Simulation summary

Compound, Symmetry, System, Theory, Remark, Result, experimental value
AlY6Sb2, "P-62m, No. 189", "neutral yttrium vacancy defect (11-fold site), 27-atom supercell", DFT-PBEsol, -, electronic density of states near the Fermi level (within about 0.4 eV) 1.279 states/eV per atom, -
AlFeSr2O6, "P4/mmm, No. 123", "zinc on the aluminum site, 1/4 substitution", DFT-r2SCAN, doubtful, electronic density of states near the Fermi level (within about 0.4 eV) 0.314 states/eV per atom; spin polarisation in the vicinity of the Fermi level -48.76 %; M_tot per cell 17.03 Bohr magnetons, -
GaSrSi, "P-6m2, No. 187", "indium on the gallium site, 1/8 substitution", HISS, -, electronic density of states near the Fermi level (within about 0.4 eV) 0.290 states/eV per atom, -
Al2CuAg2, "R-3m, No. 166", "neutral copper interstitial, 35-atom cell, μ_i = μ_i(pure element)", DFT (LDA), doubtful: it includes the strain energy of another functional's geometry, formation energy E_f 0.11 eV, -
ordered Mg0.4Zn0.6O, "Cm, No. 8", "aluminum on the zinc site (site 1 of 2), 1/9 substitution", DFT-r2SCAN, -, "lattice parameter along the a axis 5.568 angstrom; cell parameter along the b axis 16.15 angstrom; c-axis lattice parameter 3.233 angstrom; ⟨d_NN⟩ (dopant site, 4-fold coordination) 1.796 angstrom; change in cell volume per atom 0.117 %", -
Ba4PBiO (100) surface, "I4mm, No. 107", thickness t = 5.1 Å, DFT-PBEsol, -, electron affinity 1.40 eV, -
RhY2Si2 (010) surface, "C2/m, No. 12", thickness t = 8.3 Å, DFT-HSE06, -, electronic density of states near the Fermi level (within about 0.2 eV) 0.493 states/eV per atom, -
CuSO4, -, "N substituting for O (1-fold site) in a sheet, 1 in 16", DFT-r2SCAN, not the ground state; doubtful, E_vac − E_VBM 7.85 eV, -
Pt5Ca2P2, "P4/mmm, No. 123", "zirconium on the calcium site (16-fold site), 1/8 substitution", DFT-r2SCAN, -, "lattice parameter along the a axis 4.143 angstrom; c-axis lattice parameter 8.674 angstrom; ⟨d_NN⟩ (dopant site, 16-fold coordination) 3.076 angstrom; change in cell volume per atom -0.256 %", -
Ga2Sc2La, "I4/mmm, No. 139", "zirconium on the scandium site, 1/10 substitution", r2SCAN+SOC, -, electronic density of states near the Fermi level (within about 0.4 eV) 0.903 states/eV per atom, -
Al5Zn2Ba, "Immm, No. 71", -, DFT-PBEsol, -, cell volume per atom 19.6 Å³/atom, -
NiEuGe3 (100) surface, "I4mm, No. 107", thickness t = 8.6 Å, DFT-r2SCAN, -, WF 4.05 eV, -
GaSF, -, nanosheet, DFT-r2SCAN, -, electron affinity 4.46 eV, -
CsO4Br (001) surface, "I4_1/amd, No. 141", thickness t = 7.4 Å, r2SCAN+D3(BJ), -, E_vac − E_VBM 7.58 eV, -
Hf2CoAu, P21/m, "(100) surface, 10.0 Å film", DFT-r2SCAN, -, average nearest-neighbour interatomic distance 2.605 angstrom; distance between the top and bottom atomic planes of the slab 8.954 angstrom; shortest interatomic distance 2.496 angstrom, -
SnYLa2, "P4/mmm, No. 123", -, DFT-r2SCAN, -, electronic density of states near the Fermi level (within about 0.4 eV) 1.160 states/eV per atom, -
CuCo2Si2, "P4/mbm, No. 127", -, DFT-HSE06, -, electronic density of states near the Fermi level (within about 0.4 eV) 0.209 states/eV per atom, -
Si4C, R-3m, "(11-20) surface, 7.0 Å film", DFT-PBEsol, doubtful, electronic density of states near the Fermi level (within about 0.2 eV) 0.376 states/eV per atom, -
Sr2NbO4, I4/mmm, "(100) surface, 10.0 Å film", DFT-r2SCAN, -, WF 2.20 eV, -
InSn2, -, "(001) film, about 7 Å thick, with Si for the outermost Sn", vdW-DF3-opt1, doubtful, WF 4.71 eV, -
SrAl2TiO6, C2/c, "(001) surface, 8.3 Å film", DFT-HSE06, -, calculated band gap 4.16 eV, -
Pt3Hf2Mg2, "R-3m, No. 166", -, DFT-PBEsol, -, cell volume per atom 18.7 Å³/atom, -
CuAg2Au5 (100) surface, "I4/mmm, No. 139", thickness t = 6.0 Å, DFT-HSE06, -, calculated band gap 0.00 eV, -
bixbyite vanadium trioxide, -, -, r2SCAN+rVV10, -, electronic density of states near the Fermi level (within about 0.4 eV) 0.476 states/eV per atom; spin polarisation in the vicinity of the Fermi level 99.99 %; largest on-site spin moment 1.771 Bohr magnetons, "ordered moment = 0.71 μB (cubic bixbyite, for V, 4 K, neutron powder diffraction)"
Cu2Hf (11-20) surface, "P6/mmm, No. 191", thickness t = 6.3 Å, DFT-PBEsol, -, electronic density of states near the Fermi level (within about 0.2 eV) 1.038 states/eV per atom, -
PbCuY (10-10) surface, "P6_3mc, No. 186", thickness t = 3.9 Å, DFT-PBEsol, -, electronic density of states near the Fermi level (within about 0.2 eV) 0.979 states/eV per atom, -
GaNb2N, "P6_3/mmc, No. 194", -, DFT-PBEsol, -, calculated band gap 0.00 eV, -
CoCuSn2, P-3m1, "(10-10) surface, 10.3 Å film", DFT-r2SCAN, -, calculated band gap 0.00 eV, -
ordered Mg0.4Cd0.2Zn0.4S (100) surface, "I-4m2, No. 119", thickness t = 5.9 Å, DFT-HSE06, -, calculated band gap 3.38 eV, -
W2Ti (001) surface, "I4/mmm, No. 139", thickness t = 9.5 Å, HSE12s, -, electronic density of states near the Fermi level (within about 0.2 eV) 1.170 states/eV per atom, -
CuMg4O5, "I4/mmm, No. 139", "antimony on the copper site, 1/5 substitution", DFT-PBEsol, -, electronic density of states near the Fermi level (within about 0.4 eV) 0.107 states/eV per atom; spin polarisation in the vicinity of the Fermi level -28.91 %; M_tot per cell 0.938 Bohr magnetons; largest on-site spin moment 0.172 Bohr magnetons, -
bixbyite yttrium(III) oxide, -, "phosphorus on the oxygen site, 1/24 substitution", DFT-HSE06, -, "lattice parameter along the a axis 10.67 angstrom; ⟨d_NN⟩ (dopant site, 4-fold coordination) 2.559 angstrom; change in cell volume per atom 2.244 %", -